{"compound": "tetragonal LaRuCoB2", "space_group": "I-4m2", "system": "neutral boron antisite on the ruthenium site, 25-atom supercell, referenced to the pure elements", "method": "r²SCAN-L", "remark": "doubtful: it includes the strain energy of another functional's geometry", "formation energy E_f [eV]": 2.47}
{"compound": "TiAg4", "space_group": "I4/m", "method": "SevenNet-l3i5 (machine-learned potential)", "c44 [GPa]": 44.08, "Poisson's ratio ν_H in the Hill approximation": 0.367, "v_L (polycrystal) [km s⁻¹]": 4.053, "polycrystalline transverse sound velocity [km s⁻¹]": 1.857, "elastic-constant Debye temperature T_D [K]": 239.4}
{"compound": "Ba3MgO", "space_group": "Pm-3m", "system": "neutral O vacancy, 40-atom cell", "method": "DFT-r2SCAN", "DOS within ~0.4 eV of E_F [states/eV per atom]": 0.956}
{"compound": "cubic InGa6AlN8", "space_group": "F-43m", "method": "DFT-PBEsol", "cell length a [Å]": 9.094}
{"compound": "triclinic ZrSOI2", "space_group": "P-1", "method": "r²SCAN+D3(BJ)", "harmonic average of the effective mass of holes over crystal directions [m₀]": 1.354, "ZrS2I2–ZrO2I2 mixing energy (P-1 endmembers as reference) [meV/atom]": -75.61}
{"compound": "tetragonal Y2HfRh2", "space_group": "P4/mbm", "system": "neutral vacant hafnium site, 30-atom supercell, referenced to the pure elements", "method": "MS2", "remark": "doubtful: it includes the strain energy of another functional's geometry", "formation energy E_f [eV]": 1.94}
{"compound": "tetragonal Zr2TiNbN4 (110)", "space_group": "P4mm", "system": "d_slab = 11.1 Å", "method": "DFT-PBEsol", "DOS within ~0.2 eV of E_F [states/eV per atom]": 0.349}
{"compound": "Mn5Fe2Ni3", "space_group": "P4/mmm", "system": "(110) surface, 4.0 Å film", "method": "DFT-PBEsol", "DOS within ~0.2 eV of E_F [states/eV per atom]": 0.787, "largest local magnetic moment (spin contribution) [μ_B]": 3.792}
{"compound": "orthorhombic RbMg3CdP3", "space_group": "Pmm2", "method": "DFT-PBEsol", "conduction-band effective mass [m₀]": 0.37}
{"compound": "tetragonal Ti5RhPd4", "space_group": "P4/mmm", "method": "PET-OMat-S (machine-learned potential)", "remark": "without LO-TO splitting", "ω_max(Γ) [cm-1]": 258}
{"compound": "tetragonal YbAu2Si2", "space_group": "I4/mmm", "method": "MACE-MPA-0 (machine-learned potential)", "mean atomic volume [Å3/atom]": 19.1}
{"compound": "rhombohedral Cu3NbS3Se", "space_group": "R3m", "system": "neutral vacant niobium site, 32-atom supercell", "method": "AM05", "theoretical widest DOS gap near the Fermi level E_F [eV]": 1.059, "theoretical gap between the highest occupied and lowest unoccupied levels [eV]": 0.000}
{"compound": "Pb4SnTe5", "space_group": "I4/mmm", "system": "(100) surface, 9.1 Å film", "method": "HSE03", "E_vac − E_CBM [eV]": 3.76}
{"compound": "tetragonal CdHg2Te3 (100)", "space_group": "I-4m2", "system": "d_slab = 6.9 Å", "method": "DFT-PBEsol", "surface formation energy [J/m2]": 0.22}
{"compound": "HfNb3WC5", "space_group": "R3m", "system": "V substituting for Hf, 1 in 4", "method": "DFT-r2SCAN", "cell length a [Å]": 3.160, "c [Å]": 38.68, "average bond length at the dopant site (6 nearest neighbors) [Å]": 2.216, "lattice volume change on a per-atom basis [%]": -1.197}
{"compound": "monoclinic CoPTe", "space_group": "P21/c", "method": "DFT-r2SCAN", "formation enthalpy [eV per atom]": -0.29}
{"compound": "tetragonal LaRu2Si2N (100)", "space_group": "I4/mmm", "system": "d_slab = 4.1 Å", "method": "DFT-HSE06", "remark": "doubtful: it includes the strain energy of another functional's geometry", "surface formation energy [J/m2]": 1.97}
{"compound": "trigonal Sr3Al2MoO9", "space_group": "P-3m1", "method": "PET-OMat-S+D3(BJ) (machine-learned potential)", "c44 [GPa]": 88.60, "Poisson's ratio ν_H in the Hill approximation": 0.243}
{"compound": "orthorhombic LaCoNiAs2", "space_group": "Cmme", "system": "phosphorus at the arsenic position (4-fold site), 1 out of 12", "method": "r²SCAN-L", "remark": "doubtful: it includes the strain energy of another functional's geometry", "substitution energy E_sub [eV]": -0.53}
{"compound": "tetragonal RuPtNi2Al2", "space_group": "P4mm", "method": "r²SCAN+rVV10", "theoretical band gap [eV]": 0.00}
{"compound": "orthorhombic HfTi7Zn4N4", "space_group": "Aem2", "system": "distant pair", "method": "r²SCAN+SOC", "remark": "doubtful: it includes the strain energy of another functional's geometry", "pair interaction energy (negative = attractive) [eV]": 0.001}
{"compound": "RuAl2", "space_group": "Fddd", "system": "(100) surface, 5.9 Å film", "method": "SCAN", "theoretical band gap [eV]": 0.00, "measured": "bulk RuAl2 (Fddd): band gap 0.3 eV (polycrystal, 95% dense, Arrhenius fit of resistivity above 500 K)"}
{"compound": "Al2CS", "space_group": "I-42d", "method": "DFT-HSE06", "conduction-band effective mass [m₀]": 0.31}
{"compound": "kesterite-type Cu2ZnGeSe4", "method": "DFT-r2SCAN", "mean atomic volume [Å3/atom]": 21.8, "measured": "Cu2ZnGeSe4 (I-42m): volume 21.73 Å³/atom (diffraction)"}